At the PBE level, InGaAsBi (space group Pmm2) (at the lattice parameters of InGaAsSb) shows an average nearest-neighbor distance of 2.614 angstrom and an average distance from the Bi site to its 4 nearest neighbors of 2.780 angstrom.

According to revTPSS, HfSiO4 (space group I41md) (at 15 GPa) has an effective mass of electrons of 1.40 m₀.

At the PBEsol level, Li2NiAlO4 (space group C2/m) shows a shortest center-to-vertex distance in the Al coordination polyhedron of 1.885 angstrom and a longest Al–X distance (X = first-shell neighbor) of 1.925 angstrom.

According to rev-vdW-DF2, GeBi2Sb2I2 (space group R-3m) has a mean atomic volume of 34 Å³ per atom.

At the SevenNet-l3i5 (machine-learned potential) level, Ti2PtNiSi2 (titanium platinum nickel silicide) (space group Pmn21) (+0.75% equibiaxial strain in (010)) shows a mean atomic volume of 14 Å³ per atom.

At the PBEsol level, ZrCoH3 (space group Cmcm) (no spin) (remark: doubtful: the k-mesh, or the interpolation on it, may be too coarse) shows a mean atomic volume of 8 Å³ per atom.

At the PBE0 level, Al4TeSe2S (space group P3m1) (+0.75% equibiaxial strain in (0001)) shows a calculated minimum direct band gap of 2.807 eV.

According to PBE+D3(BJ), AlB7N8 (space group Fmm2) has a formation energy per atom of -1.1 eV per atom.

According to PBE+D3(BJ), Ba3C (barium carbide) (space group P63/mcm) has a density of states N(E) averaged over approximately EF ± 0.2 eV of 0.930 states/eV per atom.

According to PBE, Heusler MnFe2Si has a mean atomic volume of 11 Å³ per atom. Experiment gives it a volume of 10.92 Å³/atom (diffraction).

At the AM05 level, Li2HfCoP2 (lithium hafnium cobalt phosphide) (space group P-4m2) shows a density of states N(E) averaged over approximately EF ± 0.2 eV of 0.393 states/eV per atom, a spin polarization P close to the Fermi level of -21.18 % and a largest local spin magnetic moment μ_spin of 0.557 Bohr magnetons.

According to r²SCAN, La2In2N3F3 (space group Pm) (remark: doubtful) has a directionally averaged hole effective mass (harmonic mean) of 2.485 m₀.